Zr3Si3N8 [No. 146], carbon-on-nitrogen substitution (C_{N}) (next to 3 Si), sublattice concentration 1/16 | PBE0@PBE (remark: doubtful) | calculated widest gap near the Fermi level 2.709 eV
ScGe2SbTe5 [No. 156], bismuth-on-tellurium substitution (Bi_{Te}) (next to 3 Ge and 3 Sc), sublattice concentration 1/20 | rev-vdW-DF2 | calculated widest gap near the Fermi level 0.351 eV | calculated gap between filled and empty levels 0.000 eV
alpha-MgCl2 [R-3m], sheet, 1 layer | PBE+D3(BJ) | cleavage energy 0.20 J/m2
KC (100) [No. 71], thickness t = 7.0 Å | PBE+D3 | ionization potential 3.84 eV
VNbO4 (100) [No. 119], thickness t = 7.8 Å | DFT (PBEsol) | density of states within about 0.2 eV of the Fermi level 0.475 states/eV per atom | spin polarisation near the Fermi level 92.24 % | largest spin moment on one atom 1.810 μB
Mo2S2SeTe [No. 156], neutral tellurium vacancy (V_{Te}), 24-atom cell, chemical potentials of the pure elements | MACE-MPA-0+D3(BJ) (machine-learned potential) | formation energy 1.52 eV
Ge3Si3N8 [No. 146], oxygen-on-nitrogen substitution (O_{N}) (next to 3 Ge), sublattice concentration 1/16 | MACE-MPA-0 (machine-learned potential) | substitution energy -1.98 eV
Ti4HgPbC2 [P-6m2], (11-20) surface, 7.8 Å film | DFT (PBEsol) | mean distance to the nearest neighbour 2.257 Å | distance between the film's outermost nuclei 6.972 Å | shortest distance between two atoms 1.978 Å
InGa3Sb4 [No. 215] | HSE06+D3(BJ) (remark: doubtful: it includes the strain energy of another functional's geometry) | energy of mixing from InSb and GaSb in the F-43m structure 14.76 meV/atom
TiSi2O6 [No. 5] | revPBE | calculated band gap 4.19 eV
L10 FePd (110), thickness t = 5.7 Å | AM05 | magnetic moment 1.73 μB/atom
TaGeSi [I4mm] | r2SCAN+SOC | calculated band gap 0.00 eV [measured: TaGeSi (phase not stated): band gap 0 eV (metallic, no gap)]
GaAlAsSb (11-20) [No. 156], thickness t = 4.2 Å | DFT (PBEsol) | surface energy 0.52 J/m2
TiSiN2O [No. 9] | DFT (PBEsol) | lattice constant a 9.548 Å | lattice constant b 5.806 Å | lattice constant c 5.087 Å | β of the conventional cell 90.11 °
NiFe (001) [No. 51], thickness t = 4.3 Å | DFT (PBEsol) | work function 4.71 eV
HfTa2NbC4 [No. 65], neutral antisite tantalum on the niobium sublattice (Ta_{Nb}), 32-atom cell, chemical potentials of the pure elements | r2SCAN+rVV10 (remark: doubtful: it includes the strain energy of another functional's geometry) | formation energy -0.31 eV
AlGaP2 [No. 115], neutral gallium vacancy (V_{Ga}), 32 atoms/cell | DFT (PBEsol) | mean outward shift of the defect site's first shell of neighbours -0.114 Å | largest shift of a host atom 0.115 Å
RhCu2 [I4/mmm], (001) surface, 5.5 Å film | DFT (PBE) | work function 4.47 eV
PtS2 [No. 164], sheet, N = 3 layers | DFT (r2SCAN) | electron effective mass 0.38 m_e
TiSi [No. 65], antimony-on-silicon substitution (Sb_{Si}), sublattice concentration 1/16 | DFT (PBEsol) | substitution energy 1.14 eV
WMo [No. 65] | optB86b-vdW | calculated band gap 0.00 eV
hexagonal GaP (11-20), thickness t = 7.6 Å | DFT (PBE) | calculated smallest direct gap 2.001 eV [measured: GaP (wurtzite, P63mc): band gap 2.13 eV (nanostructure, 4 K)]
Cu [Fm-3m], neutral O interstitial, 27-atom cell | PBE+U | density of states within about 0.4 eV of the Fermi level 0.215 states/eV per atom
In5AlN6 [No. 8], tin-on-indium substitution (Sn_{In}) (site 4 of 5), sublattice concentration 1/15 | DFT (PBEsol) | lattice constant a 12.78 Å | lattice constant b 3.458 Å | lattice constant c 8.228 Å | mean distance from the doped site to its 4 nearest neighbours 2.102 Å | change in volume per atom 0.442 %
Ba2SnTiO6 [Amm2] | DFT (PBE) | electron effective mass 0.40 m_e
BiSbTe3, titanium-on-antimony substitution (Ti_{Sb}) in a sheet, sublattice concentration 1/4 | DFT (PBEsol) (remark: doubtful) | work function 4.19 eV
ZrO2 [Pnma], (010) surface, 8.0 Å film | DFT (r2SCAN) (remark: doubtful: it includes the strain energy of another functional's geometry) | surface energy 0.66 J/m2 [measured: ZrO2 (monoclinic, P21/c): mean surface energy 3.4 J/m² (surface enthalpy, anhydrous surface, averaged over facets, calorimetry on nanoparticles)]
CoNiB2 [No. 38] | DFT (PBE) | density of states within about 0.4 eV of the Fermi level 0.488 states/eV per atom
NaInS2 [No. 166] | DFT (LDA) (remark: doubtful) | electron effective mass 0.39 m_e
HfTi2N2O (110) [No. 107], thickness t = 8.7 Å | DFT (PBEsol) | density of states within about 0.2 eV of the Fermi level 0.504 states/eV per atom
Ag12In2GaSn [No. 139] | MACE-MPA-0 (machine-learned potential) | bulk modulus 69 GPa
GaAl (100) [No. 39], thickness t = 18.3 Å | DFT (LDA) | surface energy 0.93 J/m2